Simulation summary

formula	space group	case	expt.	method	remark	result
Sc2AlInN4	Pmm2	-	-	PBE	-	formation energy from the elements -1.1 eV per atom
gamma titanium aluminide(110) surface	-	14.0 Å thick	-	PBE	-	density of states within about 0.2 eV of the Fermi energy 0.987 states/eV per atom
indium antimonide	-	(110) slab, around 9 angstroms thick, outermost antimony swapped out for arsenic	-	PBE+D3(BJ)	-	calculated minimum vertical band gap 0.651 eV
cubic perovskite barium zirconate	-	neutral Ba self-interstitial, 40-atom simulation cell, with respect to the elemental phases	-	revTPSS	doubtful: it includes the strain energy of another functional's geometry	energy of formation 10.7 eV
B3N2P	Imm2	(100) surface, 6.9 Å film	-	LDA	-	ionization potential (IP) 6.1 eV
cubic calcium fluoride(110) surface	-	9.4 Å thick	CaF2 (fluorite, Fm-3m): surface energy = 0.45 J/m² (controlled cleavage)	PBE	doubtful: it includes the strain energy of another functional's geometry	surface energy per unit area 0.7 J m⁻²
CsRbPdBiAs	Amm2	-	-	PBE	-	electron band mass 0.25 m_e
Ge5C3	P-43m	-	-	optB88-vdW	-	V/N 15 Å³ per atom
CoAgCu2Al6	P3m1	Pt-on-Cu substitution (next to 3 Ag and 8 Al), 1/6 substitution	-	PBEsol	-	density of states within about 0.4 eV of the Fermi energy 0.217 states/eV per atom
Si3C	Imm2	neutral H interstitial, calculated in a cell of 40 atoms	-	r2SCAN	-	density of states within about 0.4 eV of the Fermi energy 0.071 states/eV per atom
CuPt-type InAlP2	-	-	-	MACE-MPA-0 (machine-learned potential)	-	V/N 24 Å³ per atom
BeFeNi2	P4/mmm	-	-	SevenNet-0 (machine-learned potential)	-	frequency of the lowest Γ-point optical mode (negative values denote imaginary frequencies) 109.2 cm⁻¹
Al2SeS	R3m	2D slab, number of layers: 1	-	PET-OMat-S (machine-learned potential)	doubtful: it includes the strain energy of another functional's geometry	formation energy from the elements -0.8 eV per atom
SnSiO4(110) surface	C222_1	15.8 Å thick	-	LDA	doubtful: it includes the strain energy of another functional's geometry	surface energy per unit area 0.5 J m⁻²
PdSe	P63/mmc	(11-20) surface, 3.8 Å film	-	PBEsol	-	surface energy per unit area 0.6 J m⁻²
α-diniobium carbide	Pnma	-	Nb2C (phase not stated): formation enthalpy = -194.97 kJ/mol (298 K)	optB88-vdW	doubtful: it includes the strain energy of another functional's geometry	formation energy from the elements -0.5 eV per atom
calcium zirconate	P3m1	neutral O self-interstitial, +2% biaxial strain in the (0001) plane of the ordered structure, 30-atom supercell	-	r2SCAN	-	calculated largest spacing between adjacent energy levels near the Fermi level 3.758 eV; calculated energy gap between occupied and unoccupied states 3.758 eV
Ga3AlN2P2	P3m1	Ge substituting for N (next to 1 Al and 3 Ga), 1 in 8	-	PBEsol	-	unit-cell edge length a 3.542 Å; cell length c 11.88 Å; average of the 4 shortest interatomic distances from the doping site 2.336 Å; volume change per atom 4.312 %
SrCaHf2O4F4	Pm	-	-	PBE	-	ΔE_mix vs. R3m CaHfO2F2 and R3m SrHfO2F2 2.111 meV per atom
3R-AgRhO2	-	Mn-on-Ag substitution, x_Mn = 14.3%	-	PBE	-	net magnetic moment of the simulation cell (spin only) 4.017 μB; maximum spin magnetic moment on a single atom 3.898 μB
diamond-cubic Ge	Fd-3m	-	bulk modulus = 77.2 GPa	PET-OMAD-S (machine-learned potential)	-	B0 63 GPa
Ga5PN2As2	Cm	-	-	PBE	-	unit-cell edge length a 6.423 Å; lattice parameter b 3.703 Å; cell length c 15.45 Å; mass per unit volume 5.088 g cm⁻³; average nearest-neighbour interatomic distance 2.173 Å; avg. distance from P to its 4 NNs 2.330 Å
gold diantimonide(001) surface	Pa-3	6.7 Å thick	-	PBE+D4	doubtful: it includes the strain energy of another functional's geometry	surface energy per unit area 0.8 J m⁻²
Cd5S4Se	Cm	-	-	HSE03	-	calculated largest spacing between adjacent energy levels near the Fermi level 1.769 eV; calculated energy gap between occupied and unoccupied states 1.769 eV
GdNiSi(100) surface	P4/nmm	6.0 Å thick	-	PBEsol	-	work function φ 3.2 eV
pyrite-type silicon diphosphide(001) surface	-	8.5 Å thick	-	PBE	-	work function φ 5.0 eV
TiTaCN	R3m	neutral N vacancy, 28-atom simulation cell, with respect to the elemental phases	-	PBE	-	energy of formation 1.9 eV
Ge3STe2(010) surface	Cm	6.1 Å thick	-	HSE06	-	ionization potential (IP) 4.9 eV
nickel(II) bromide	R-3m	In-on-Ni substitution, x_In = 25%	undoped NiBr2 (R-3m): band gap = 3.5 eV (single crystal, 100 K, photoconductivity)	LDA (VWN)	-	calculated largest spacing between adjacent energy levels near the Fermi level 0.410 eV; calculated energy gap between occupied and unoccupied states 0.000 eV
chalcopyrite LGSe(110) surface	-	8.3 Å thick	-	PBEsol	-	ionization potential (IP) 6.1 eV
Li3PSe4	I-42m	(100) surface, 6.0 Å film	-	HSE06	-	calculated E_gap 2.9 eV
In3AlGaP5	Cm	(010) surface, 8.1 Å film	-	PBEsol	-	electron affinity χ 4.1 eV